CuYTe2 in R3m (on the lattice of CuInTe2) was studied in MACE-MPA-0 (machine-learned potential) (remark: without LO-TO splitting), where its highest phonon wavenumber at q = 0 (without LO–TO splitting) equals 208 1/cm. ScHf₂N₃ in Immm was studied in PET-MAD-S 1.6 (machine-learned potential) (remark: without LO-TO splitting), where its highest phonon wavenumber at q = 0 (without LO–TO splitting) equals 527 1/cm. BaSrLu₂Se₆ in Cm was studied in r2SCAN meta-GGA (remark: without LO-TO splitting), where its highest phonon wavenumber at q = 0 (without LO–TO splitting) equals 223 1/cm. Within DFT (PBEsol), cubic magnesium silicide (remark: without LO-TO splitting) is found to have a highest phonon wavenumber at q = 0 (without LO–TO splitting) of 281 1/cm. Experiment gives it a highest zone-centre phonon of 266.9 cm⁻¹ (300 K, infrared-active TO mode). In₂NAs in R3m was studied in DFT (PBEsol) (remark: without LO-TO splitting), where its highest phonon wavenumber at q = 0 (without LO–TO splitting) equals 475 1/cm. Within r2SCAN meta-GGA, NiAl (nickel monoaluminide) in Pmmn (remark: without LO-TO splitting) is found to have a highest phonon wavenumber at q = 0 (without LO–TO splitting) of 370 1/cm. Within MACE-MPA-0+D3(BJ) (machine-learned potential), PS₂ in C2/m (remark: without LO-TO splitting) is found to have a highest phonon wavenumber at q = 0 (without LO–TO splitting) of 448 1/cm. Within r2SCAN meta-GGA, Fe₂P₂O₇ (ferrous pyrophosphate) in C2/m (remark: without LO-TO splitting) is found to have a highest phonon wavenumber at q = 0 (without LO–TO splitting) of 1153 1/cm. Within HSEsol, PbSb2O6 in C2/m (remark: without LO-TO splitting) is found to have a highest phonon wavenumber at q = 0 (without LO–TO splitting) of 793 1/cm. Within PET-OMat-S (machine-learned potential), MgGa₂ in P6/mmm (remark: without LO-TO splitting) is found to have a highest phonon wavenumber at q = 0 (without LO–TO splitting) of 169 1/cm. Within r²SCAN+rVV10, HfWSe₂Te₂ in P6̄m2 (remark: without LO-TO splitting) is found to have a highest phonon wavenumber at q = 0 (without LO–TO splitting) of 278 1/cm. Zr₆CuP₂ in P6̄2m was studied in PET-OMat-S (machine-learned potential) (remark: without LO-TO splitting), where its highest phonon wavenumber at q = 0 (without LO–TO splitting) equals 286 1/cm. Within r²SCAN+D3(BJ), GeAsSe in Pnna ((001) biaxial strain, ε = -3%) (remark: without LO-TO splitting) is found to have a highest phonon wavenumber at q = 0 (without LO–TO splitting) of 337 1/cm. Sn₂Ge₇Si₃ in P3m1 (applied [11̄00]–[112̄0] shear of +3%) was studied in GFN1-xTB (tight binding) (remark: without LO-TO splitting), where its highest phonon wavenumber at q = 0 (without LO–TO splitting) equals 426 1/cm. BaLaCoO₄ in I4mm was studied in r2SCAN meta-GGA (remark: without LO-TO splitting), where its highest phonon wavenumber at q = 0 (without LO–TO splitting) equals 603 1/cm. Within r2SCAN meta-GGA, hexagonal tungsten disilicide in P6₂22 (remark: without LO-TO splitting) is found to have a highest phonon wavenumber at q = 0 (without LO–TO splitting) of 421 1/cm. Experiment gives WSi2 (I4/mmm) a highest zone-centre phonon of 450 cm⁻¹ (film, Raman scattering).